DFT results

Within MACE-MPA-0 (machine-learned potential), monoclinic Ga3AlIn2Sb6 in Cm is found to have an average volume per atom of 25.7 Å^3/atom.

Within LDA, corundum-type indium sesquioxide in R-3c is found to have an average volume per atom of 12.6 Å^3/atom. In experiments on it, the volume is 12.61 Å³/atom (diffraction).

monoclinic Zn3SSeTe in Cm was studied in Stillinger-Weber (force field), where its average volume per atom equals 23.8 Å^3/atom.

orthorhombic In2GaAs2Sb in Imm2 was studied in PBEsol, where its average volume per atom equals 29.0 Å^3/atom.

monoclinic ZnHgS2 in Cm was studied in PET-OMat-S (machine-learned potential), where its average volume per atom equals 23.3 Å^3/atom.

rock-salt indium(III) nitride in Fm-3m was studied in PBEsol, where its average volume per atom equals 12.6 Å^3/atom. Experimentally, InN (P63mc) has a volume of 15.39 Å³/atom (diffraction).

Within r2SCAN, cubic Ca3SiN in Pm-3m is found to have an average volume per atom of 21.9 Å^3/atom.

rhombohedral Al2PAs in R3m was studied in LDA, where its average volume per atom equals 21.3 Å^3/atom.

elemental silicon-I was studied in GFN1-xTB (tight binding), where its average volume per atom equals 22.0 Å^3/atom. Measurements on it find a volume of 20.02 Å³/atom (diffraction).

TiAl2 in I41/amd was studied in EAM (force field), where its average volume per atom equals 16.6 Å^3/atom. In the lab, TiAl2 (Cmmm) shows a volume of 16.09 Å³/atom (diffraction).

GeSiN2O in P21 was studied in PET-OMAD-S (machine-learned potential), where its average volume per atom equals 12.9 Å^3/atom.

zinc-blende scandium mononitride was studied in MS2, where its average volume per atom equals 14.7 Å^3/atom. When ScN (Fm-3m) is measured, the volume is 11.39 Å³/atom (diffraction).

Bi2Sb6SeSTe10 in Pm was studied in PET-OMAD-S+D3(BJ) (machine-learned potential), where its average volume per atom equals 29.0 Å^3/atom.

Within MACE-MPA-0 (machine-learned potential), tetragonal IrCuAl4 in I422 is found to have an average volume per atom of 15.3 Å^3/atom.

tetragonal TiWRh2 in P4/mmm was studied in PET-OMAD-S (machine-learned potential), where its average volume per atom equals 14.4 Å^3/atom.

monoclinic Na3In2CoO6 in C2/m was studied in PET-MAD-S 1.6 (machine-learned potential), where its average volume per atom equals 11.3 Å^3/atom.

FeB-type zirconium monogermanide was studied in MACE-MPA-0 (machine-learned potential), where its average volume per atom equals 18.9 Å^3/atom.

Eu4SeS3 in Pm-3m was studied in MACE-MPA-0 (machine-learned potential), where its average volume per atom equals 26.1 Å^3/atom.

Within PET-OMat-S (machine-learned potential), monoclinic GaAl5As2P4 in Cm is found to have an average volume per atom of 17.3 Å^3/atom.

Within PET-OMat-S (machine-learned potential), orthorhombic VWN2 in Imm2 is found to have an average volume per atom of 9.5 Å^3/atom.

cubic Nb6PtAu in Pm-3 was studied in r2SCAN+rVV10, where its average volume per atom equals 17.6 Å^3/atom.

Within PBE, triclinic Ba2Sr2HfZr3O12 in P-1 is found to have an average volume per atom of 14.6 Å^3/atom.

Within r2SCAN, SrMgSe2 in P4/mmm is found to have an average volume per atom of 26.4 Å^3/atom.

Within PBEsol, monoclinic PtPdSi in C2/m is found to have an average volume per atom of 15.2 Å^3/atom.